Task: estimate the r2SCAN+rVV10 result for rhombohedral Cs₂USbS₆ [R3̄m].
Answer: atomic volume 28.9 Å³/atom

Task: estimate the r2SCAN meta-GGA result for Y3CoB7 [Cmcm].
Answer: atomic volume 11.4 Å³/atom

Q: What does r2SCAN meta-GGA give for orthorhombic Mn₈Ge [Fmmm]?
A: The atomic volume is 14.8 Å³/atom.

Task: estimate the r2SCAN meta-GGA result for rhombohedral LaPdAgAu [R3m].
Answer: atomic volume 22.3 Å³/atom

In the lab, C6H6Br2Cl2CuN4 (P21/c) shows a volume of 13.75 Å³/atom (295 K, diffraction).
Q: What does r2SCAN+rVV10 give for monoclinic C₆H₆Br₂Cl₂CuN₄ [P2₁/c]?
A: The atomic volume is 13.0 Å³/atom.

Experiment gives Eu2Rh5B4 (Fmmm) a volume of 13.91 Å³/atom (diffraction).
Task: estimate the r2SCAN meta-GGA result for orthorhombic Eu₂Rh₅B₄ [Fmmm].
Answer: atomic volume 13.9 Å³/atom

Task: estimate the r2SCAN meta-GGA result for trigonal BiCrPoO₆ [P3̄1c].
Answer: atomic volume 13.4 Å³/atom

Q: What does r2SCAN+rVV10 give for triclinic C₁₅H₁₄N₄O [P1̄]?
A: The atomic volume is 9.1 Å³/atom.

Q: What does r2SCAN meta-GGA give for monoclinic Y₆C₂PS₃ [C2/m]?
A: The atomic volume is 20.1 Å³/atom.

Task: estimate the r2SCAN meta-GGA result for ScZrAg4 [P4/mmm].
Answer: atomic volume 18.7 Å³/atom

Task: estimate the r2SCAN meta-GGA result for MgTi2Pd4Zn [R-3m].
Answer: atomic volume 15.2 Å³/atom

Q: What does r2SCAN+rVV10 give for orthorhombic LiIn₃Cl₄ [Pmn2₁]?
A: The atomic volume is 26.3 Å³/atom.